Computed values

Crystal; Space group; Case; Theory; Result; observed
TcCo2Ga4; P4/mmm; -; r²SCAN; mean atomic volume 14 Å^3/atom; -
orthorhombic TlPbBr3; #63; -; HSEsol; "high-frequency dielectric constant 4.85; frequency of the lowest-lying optical mode 14 cm^-1; frequency of the highest phonon mode 146.1 cm^-1"; -
HgInAsSe; R3m; -; HSE06 with spin-orbit coupling; "SOC-included electronic gap at the HSE06 level 0.09 eV; E_inv (HSE06, negative for inverted bands) 0.09 eV"; -
tetragonal UPt6Cu; #123; -; r2SCAN, with independent particles; "thin-film extinction coefficient (k) at λ = 193 nm 2.11; film n at 193 nm 1.54"; -
Sc2ZnN; Cmcm; temperature: 300; self-consistent phonons (a learned potential corrected by r2SCAN, on DFT's structure as the potential relaxed it when warm); "minimum static SCPH frequency in the supercell at 300 K with a machine-learned potential corrected to r2SCAN 25 cm^-1; lowest static phonon frequency among unit-cell-doubling modes at 300 K from SCPH using an r²SCAN-corrected interatomic potential 50 cm^-1; static SCPH frequency of the lowest zone-center optical mode at 300 K using an r2SCAN-corrected MLIP 89 cm^-1; anharmonicity measure σ including zero-point motion at 300 K from SCPH with an r2SCAN-corrected potential 0.18; volume at 300 K from SCPH with an r2SCAN-corrected machine-learned potential 15.22 Å^3/atom; F_vib(300 K, SCPH, r2SCAN-corrected MLIP) 14.5 meV atom⁻¹"; -
CuGePS; Pca21; (010) surface; r²SCAN; ionization energy 5.0 eV; -
Ba3Au4Ge4; Immm; -; r²SCAN; bulk modulus B 61 GPa; -
rutile GeO2; P42/mnm; -; Boltzmann equation in r2SCAN; "lattice thermal conductivity anisotropy ratio κ_max/κ_min at 300 K (BTE, r2SCAN) 1.60; r2SCAN BTE phonon thermal conductivity κ_ph in the direction of poorest heat conduction at 300 K 39.02 W/m-K; mean relative phonon linewidth at 300 K (r2SCAN) 0.9 %; average κ_L at 300 K (BTE, r2SCAN) 46.78 W/m-K"; GeO2 (P42/mnm): thermal conductivity = 52.9 W/(m K) (film, 1100 nm, along c, 300 K, time-domain thermoreflectance)
NaMgH3; Pnma; -; r2SCAN+rVV10; formation energy per atom -0.3 eV per atom; formation enthalpy = -145 kJ/mol (from hydrogen's equilibrium pressures)
orthorhombic Tl2P2S6; #71; -; r2SCAN+rVV10; mean atomic volume 24 Å^3/atom; volume = 24.65 Å³/atom (diffraction)
Ta4MoC4; P3m1; spin-orbit: if heavy; the bands' velocities (r2SCAN, with PBEsol's spin-orbit correction); r2SCAN plasma energy including any spin-orbit correction 5.21 eV; -
orthorhombic YAlN2; #26; -; r²SCAN; "density 4.32 g/cm³; formation energy with respect to competing phases 234 meV atom⁻¹; cohesive energy per atom 5.88 eV per atom"; -